Ni2SiSe (P-6m2, No. 187); GGA-PBE; atomic volume: 14.1 A^3/atom
Ba4CdZnP4 (P21); r2SCAN+rVV10; atomic volume: 29.4 A^3/atom
Rb2AuBr4 (P2/m, No. 10); r2SCAN+rVV10; atomic volume: 35.2 A^3/atom
Li2PbSiS4 (I-42m, No. 121); HSE; atomic volume: 20.2 A^3/atom
TaBr5 (C2/m, No. 12); rev-vdW-DF2; atomic volume: 31.0 A^3/atom
Ca2CrOsO6 (R-3); r2SCAN+rVV10; atomic volume: 11.1 A^3/atom
WCrB4 (P6/mmm, No. 191); r²SCAN; atomic volume: 8.3 A^3/atom
TlBI4 (I-4); r²SCAN; atomic volume: 38.7 A^3/atom
LiFe2NbO6 (R3); r2SCAN+U; atomic volume: 10.4 A^3/atom
Sc3CoAl3Si2 (P-62m); r²SCAN; atomic volume: 16.4 A^3/atom
MgAuF7 (Imma); r²SCAN; atomic volume: 14.7 A^3/atom
ThTc2Ru2B4 (P4_2, No. 77); GGA-PBEsol; atomic volume: 12.5 A^3/atom
Li3Pd4In4 (Pm, No. 6); r2SCAN+rVV10; atomic volume: 17.3 A^3/atom
YHCl2 (P6_3/mmc, No. 194); rev-vdW-DF2; atomic volume: 19.5 A^3/atom
InOF (Fddd, No. 70); HSE; atomic volume: 12.6 A^3/atom; vs experiment: volume = 12.48 Å³/atom (diffraction)
CuBe2GaTe4 (I-42m, No. 121); r2SCAN+rVV10; atomic volume: 24.6 A^3/atom
delafossite YCuO2 (R-3m, No. 166); GGA-PBEsol; atomic volume: 15.1 A^3/atom
Mn3B10 (C2/m, No. 12); r²SCAN; atomic volume: 7.4 A^3/atom
RaAlSiH (P6_3mc, No. 186); r2SCANh; atomic volume: 22.5 A^3/atom
Rb2MgHfO4 (P2/m, No. 10); r2SCAN+rVV10; atomic volume: 14.4 A^3/atom
NaFe2O3F (Cm); r²SCAN; atomic volume: 11.4 A^3/atom
Li4AgSbS4 (P21/m); r²SCAN; atomic volume: 19.2 A^3/atom
KCuSe (P6_3/mmc, No. 194); vdW-DF3-opt2; atomic volume: 23.9 A^3/atom; vs experiment: volume = 24.06 Å³/atom (diffraction)
Cs5(O2)F5 (C2/m); HSE06+D3; atomic volume: 26.7 A^3/atom